{"formula": "Co3AgRu3", "sg": "R3m, #160", "case": "in the Ru3CuCo3 lattice", "xc": "r²SCAN", "theoretical E_gap [eV]": 0.00}
{"formula": "Be2CdSe3", "sg": "Cc", "xc": "r²SCAN", "m_e* [m_0]": 0.22}
{"formula": "NbHf3Se8", "sg": "P-6m2, #187", "xc": "HSE06+D3(BJ)", "theoretical E_gap [eV]": 0.00}
{"formula": "hexagonal U3O8", "measured": "U3O8 (C222): volume = 15.08 Å³/atom (diffraction)", "xc": "HSE", "mean atomic volume [Å3/atom]": 14.8}
{"formula": "CuNpPO", "sg": "P4/nmm, #129", "case": "+2.4% [001] uniaxial strain", "xc": "HSE", "average DOS within approximately ±0.2 eV of the Fermi level [states/eV per atom]": 0.142, "near-E_F spin polarization [%]": 85.01, "maximum local spin moment [μB]": 2.672}
{"formula": "Cu2CoMgB", "sg": "P4/mmm, #123", "xc": "BEEF-vdW", "formation energy from the elements [eV atom⁻¹]": 0.04}
{"formula": "GaAlHf6N", "sg": "F-43m, #216", "xc": "PET-OMat-S (machine-learned potential)", "mean atomic volume [Å3/atom]": 18.6}
{"formula": "zinc blende MgSe", "sg": "F-43m, #216", "xc": "HSE", "mean atomic volume [Å3/atom]": 26.4}
{"formula": "Pd6CoFe", "sg": "P4/mmm, #123", "xc": "GGA-PBEsol", "remark": "without LO-TO splitting", "highest Γ-point phonon frequency [cm-1]": 230}
{"formula": "vacancy-ordered double perovskite Rb2SeBr6", "sg": "Fm-3m", "xc": "HSE", "m_e* [m_0]": 0.41}
{"formula": "Hg3Zn4Te7", "sg": "R3m", "case": "R3m order with 43% unlike pairs", "xc": "PET-OMat-S (machine-learned potential)", "formation energy from the elements [eV atom⁻¹]": -0.32}
{"formula": "AlZn2PN4", "sg": "I-4, #82", "xc": "GGA-PBEsol", "Debye characteristic temperature from elastic data [K]": 718.4}
{"formula": "C4H15B11Br6Pb", "sg": "P-1, #2", "xc": "r2SCAN+D3(BJ)", "formation energy from the elements [eV atom⁻¹]": -0.31}
{"formula": "V2Hf3C3N2", "sg": "I4/mmm, #139", "xc": "r²SCAN", "formation energy from the elements [eV atom⁻¹]": -1.17}
{"formula": "TaGaSr2O6", "sg": "I4/m, #87", "xc": "HSE06@PBE", "theoretical lowest direct band-gap energy E_dir [eV]": 6.020}
{"formula": "GaYB2O6", "sg": "R-3, #148", "xc": "HSE", "theoretical lowest direct band-gap energy E_dir [eV]": 7.192, "directionally averaged hole effective mass (harmonic mean) [m_0]": 2.128}
{"formula": "Pd2RhY2LaSi3", "sg": "Amm2, #38", "xc": "GGA-PBEsol", "formation energy from the elements [eV atom⁻¹]": -0.93}
{"formula": "wurtzite InP", "sg": "P63mc", "case": "-1.6% biaxial strain in the (10-10) plane", "xc": "PET-OMat-S (machine-learned potential)", "strain energy per atom [meV/atom]": 4.849, "mean biaxial stress (tension positive) [GPa]": -1.880}
{"formula": "Zn6Se4TeS", "sg": "C222", "xc": "SevenNet-l3i5 (machine-learned potential)", "lowest zone-center optical phonon frequency (negative if imaginary) [cm-1]": 58.02}
{"formula": "MnBeS2", "sg": "I-42d, #122", "case": "at 1.5 GPa", "xc": "WC", "magnetic moment [μB per atom]": 0.00}
{"formula": "tetragonal scheelite BiVO4", "sg": "I41/a", "case": "+1.6% biaxial strain in the (001) plane, other dimensions held", "xc": "HSE", "theoretical E_gap [eV]": 3.50}
{"formula": "monteponite (CdO)", "case": "+1.6% (001) biaxial strain, out-of-plane dimension fixed", "xc": "r²SCAN", "mean nearest-neighbor separation [angstrom]": 2.362, "shortest O–X distance (X in the first shell) [angstrom]": 2.362, "distance from oxygen to the furthest atom in its first coordination sphere [angstrom]": 2.400}
{"formula": "Fe3Al2Ge", "sg": "R-3m, #166", "xc": "WC", "remark": "not the ground state", "average DOS within approximately ±0.2 eV of the Fermi level [states/eV per atom]": 0.483, "near-E_F spin polarization [%]": -23.18, "maximum local spin moment [μB]": 1.589}
{"formula": "SnRu6Hf", "sg": "P4/mmm, #123", "xc": "vdW-DF2", "remark": "doubtful: it includes the strain energy of another functional's geometry", "formation energy from the elements [eV atom⁻¹]": 0.23}